{"compound": "tetragonal EuKGe2O6", "space_group": "P4/mmm, #123", "method": "DFT-r2SCAN", "E_f [eV per atom]": -2.15}
{"compound": "orthorhombic MnThC2", "space_group": "Amm2, #38", "method": "DFT-r2SCAN", "E_f [eV per atom]": -0.30}
{"compound": "rhombohedral Y2Te2Se", "space_group": "R-3m, #166", "method": "r²SCAN+rVV10", "E_f [eV per atom]": -1.75}
{"compound": "hexagonal Cs4I2O9", "space_group": "P-6m2, #187", "system": "no spin", "method": "DFT-PBE", "E_f [eV per atom]": -0.96}
{"compound": "rhombohedral SnCu3S5", "space_group": "R3m, #160", "method": "DFT-r2SCAN", "E_f [eV per atom]": -0.36}
{"compound": "GdHg6Sn", "space_group": "Fm-3m", "method": "DFT-r2SCAN", "E_f [eV per atom]": -0.12}
{"compound": "triclinic FeVO5P", "space_group": "P-1, #2", "method": "r²SCAN+U", "E_f [eV per atom]": -2.31}
{"compound": "trigonal BeMg2P2", "space_group": "P3m1, #156", "method": "LAK", "E_f [eV per atom]": -0.56}
{"compound": "trigonal Al2MgLa2Ca", "space_group": "P-3m1, #164", "method": "DFT-PBE", "E_f [eV per atom]": -0.28}
{"compound": "orthorhombic PtCoFe", "space_group": "Imm2, #44", "method": "DFT-r2SCAN", "E_f [eV per atom]": -0.20}
{"compound": "monoclinic TaHf3LaO10", "space_group": "Cm, #8", "method": "DFT-PBE", "E_f [eV per atom]": -3.34}
{"compound": "MgIn2TeSe3", "space_group": "R3m", "method": "DFT-r2SCAN", "E_f [eV per atom]": -0.81}
{"compound": "tetragonal PbMgGd", "space_group": "I4/mmm, #139", "method": "DFT-r2SCAN", "E_f [eV per atom]": -0.55}
{"compound": "tetragonal FeMn2AgS4", "space_group": "I-42m, #121", "method": "DFT-r2SCAN", "E_f [eV per atom]": -0.79}
{"compound": "tetragonal BeOs2USi", "space_group": "P4/nmm, #129", "method": "DFT-r2SCAN", "E_f [eV per atom]": -0.42}
{"compound": "tetragonal Fe4Cs13O17", "space_group": "I4, #79", "method": "r²SCAN+U", "E_f [eV per atom]": -1.44}
{"compound": "CsCl-type IrY", "system": "no spin", "method": "DFT-r2SCAN", "E_f [eV per atom]": -0.86, "expt.": "IrY (Pm-3m): formation enthalpy -132 kJ/mol (powder, direct synthesis calorimetry at 1473 K)"}
{"compound": "MnGeF6", "space_group": "R-3", "method": "DFT-r2SCAN", "E_f [eV per atom]": -2.79}
{"compound": "cubic Mn4B6O13", "space_group": "I-43m, #217", "method": "r²SCAN+U", "E_f [eV per atom]": -2.49}
{"compound": "tetragonal Fe3YSr2O8", "space_group": "P4/mmm, #123", "method": "r²SCAN+U", "E_f [eV per atom]": -2.58}
{"compound": "cubic HfFeF6", "method": "DFT-PBEsol", "E_f [eV per atom]": -3.02}
{"compound": "monoclinic ThCaCs2O4", "space_group": "P2/m, #10", "method": "DFT-r2SCAN", "E_f [eV per atom]": -2.80}
{"compound": "dolomite-type MgSnB2O6", "method": "PBE0", "E_f [eV per atom]": -2.39}
{"compound": "hexagonal LaTe2", "space_group": "P-62m, #189", "method": "DFT-PBE", "E_f [eV per atom]": -1.24}
{"compound": "anti-CdI2-type Ag2O", "system": "no spin", "method": "DFT-r2SCAN", "E_f [eV per atom]": -0.05, "expt.": "Ag2O (Pn-3m): formation enthalpy -31 kJ/mol (298 K, Kubaschewski thermochemical tables)"}
{"compound": "monoclinic Mn2O4H", "space_group": "C2/m, #12", "method": "r²SCAN+U", "E_f [eV per atom]": -1.72}
{"compound": "Sr2Pb2CuFeO6", "space_group": "Pnc2", "method": "r²SCAN+U", "E_f [eV per atom]": -1.94}
{"compound": "hexagonal Bi6LaSe9Br3", "space_group": "P-6, #174", "system": "no spin", "method": "r²SCAN+rVV10", "E_f [eV per atom]": -0.75}
{"compound": "ullmannite-type IrBiSe", "method": "r²SCAN+D4", "E_f [eV per atom]": -0.34}
{"compound": "monoclinic YCa2F7", "space_group": "C2/c, #15", "method": "DFT-r2SCAN", "E_f [eV per atom]": -4.29}
{"compound": "orthorhombic CrS3", "space_group": "Pnnm, #58", "method": "DFT-r2SCAN", "E_f [eV per atom]": -0.61}
{"compound": "tetragonal Ce2B7C", "space_group": "P4bm, #100", "method": "DFT-PBE", "E_f [eV per atom]": -0.50}